{"compound": "AlB2-type yttrium diboride", "method": "DFT (PBEsol)", "calculated band gap [eV]": 0.00, "experimental value": "band gap 0 eV (metallic, no gap)"}
{"compound": "Al2GaSc2N5", "space_group": "R-3m, #166", "system": "neutral scandium-on-aluminum antisite defect, 40-atom cell, from the pure elements", "method": "hybrid DFT (HSE06)", "remark": "doubtful: it includes the strain energy of another functional's geometry", "defect formation energy [eV]": -1.38}
{"compound": "Sc2BaS3", "space_group": "P-3m1, #164", "system": "(11-20) facet, 7.6 Å film", "method": "DFT (PBEsol)", "work function [eV]": 2.51}
{"compound": "Ga4SiO8", "space_group": "C2/m, #12", "system": "(001) facet, 15.1 Å film", "method": "r2SCAN+D4", "calculated band gap [eV]": 1.86}
{"compound": "Bi3In4", "space_group": "R-3, #148", "method": "DFT (r2SCAN)", "lattice constant a [Å]": 13.03, "lattice constant c [Å]": 8.673}
{"compound": "Bi2ZnO6", "space_group": "P-31m, #162", "system": "neutral interstitial bismuth, 27-atom cell, from the pure elements", "method": "DFT (r2SCAN)", "remark": "doubtful: the cells may differ in a second way, such as a distortion that only some of them made, so their differences needn't come from the stated change", "defect formation energy [eV]": -3.16}
{"compound": "Sn2InPd2Au", "space_group": "P-3m1, #164", "system": "(10-10) facet, 11.9 Å film", "method": "DFT (r2SCAN)", "density of states within about 0.2 eV of the Fermi level [states/eV per atom]": 0.379}
{"compound": "Au2YMg2", "space_group": "I4/mmm, #139", "system": "silver atom occupying a gold lattice site, 1 in 10", "method": "DFT (r2SCAN)", "substitution energy [eV]": 1.15}
{"compound": "Ga3AlPSb3", "space_group": "Pmm2", "method": "WC", "calculated gap between filled and empty levels [eV]": 0.141}
{"compound": "α-tin monoxide", "system": "yttrium atom occupying a tin lattice site, 1 in 16", "method": "DFT (PBEsol)", "density of states within about 0.4 eV of the Fermi level [states/eV per atom]": 0.111}
{"compound": "Na5RbAs2", "space_group": "Immm, #71", "method": "DFT (PBEsol)", "energy of formation [eV/atom]": -0.35}
{"compound": "Al3Mo2V2", "space_group": "R-3m, #166", "system": "(0001) facet, 18.4 Å film", "method": "DFT (r2SCAN)", "work function [eV]": 4.39}
{"compound": "Ga6Fe6Y", "space_group": "Immm, #71", "system": "neutral iron-on-gallium antisite defect (site 2 of 3), 26-atom cell, from the pure elements", "method": "hybrid DFT (HSE06)", "remark": "doubtful: it includes the strain energy of another functional's geometry", "defect formation energy [eV]": 0.60}
{"compound": "Zn2Be2MgS5", "space_group": "R3m, #160", "system": "aluminum atom occupying a zinc lattice site (site 2 of 2), 1 in 6", "method": "DD-r2SCANH", "calculated gap between filled and empty levels [eV]": 0.000}
{"compound": "Pd3FeTi4", "space_group": "P4/mmm, #123", "method": "PET-OMat-S (machine-learned potential)", "lowest optical phonon at the zone centre (negative if imaginary) [cm⁻¹]": 51.44}
{"compound": "AlWO4", "space_group": "Cmmm, #65", "method": "CHGNet 0.3.0 (machine-learned potential)", "remark": "doubtful: it relaxed to a cell whose proportions differ from the given one's by over 8%", "volume [Å³/atom]": 10.6, "experimental value": "AlWO4 (C2/m): volume 9.78 Å³/atom (diffraction)"}
{"compound": "Zn2PdCaGe", "space_group": "Imm2, #44", "system": "(100) facet, 6.2 Å film", "method": "PET-OMAD-S (machine-learned potential)", "remark": "doubtful: the cell's symmetry or starting geometry may have kept it from a lower structure", "surface energy [J/m2]": 1.04}
{"compound": "Zn3CuSr", "space_group": "Cmcm, #63", "method": "r2SCAN+D3(BJ)", "volume [Å³/atom]": 19.0}
{"compound": "TiGaF6", "space_group": "R-3", "system": "neutral Ga vacancy, 32-atom cell, from the pure elements", "method": "DFT (PBEsol)", "defect formation energy [eV]": 0.17}
{"compound": "Ni5SiSe2", "space_group": "I4/mmm, #139", "system": "freestanding sheet, 1 layer", "method": "r2SCAN+D3(BJ)", "density of states within about 0.2 eV of the Fermi level [states/eV per atom]": 0.563}
{"compound": "RhKCs2F6", "space_group": "Fm-3m, #225", "system": "(110) facet, 6.4 Å film", "method": "hybrid DFT (HSE06)", "electron affinity [eV]": 1.37}
{"compound": "NiAgCu2In2", "space_group": "P3m1", "method": "HISS", "calculated band gap [eV]": 0.00}
{"compound": "Mn5Te6", "space_group": "R-3, #148", "method": "PET-OMat-S (machine-learned potential)", "energy of formation [eV/atom]": -0.18}
{"compound": "La2GeS5", "space_group": "Pbam, #55", "system": "(100) facet, 3.9 Å film", "method": "r2SCAN+rVV10", "surface energy [J/m2]": 0.76}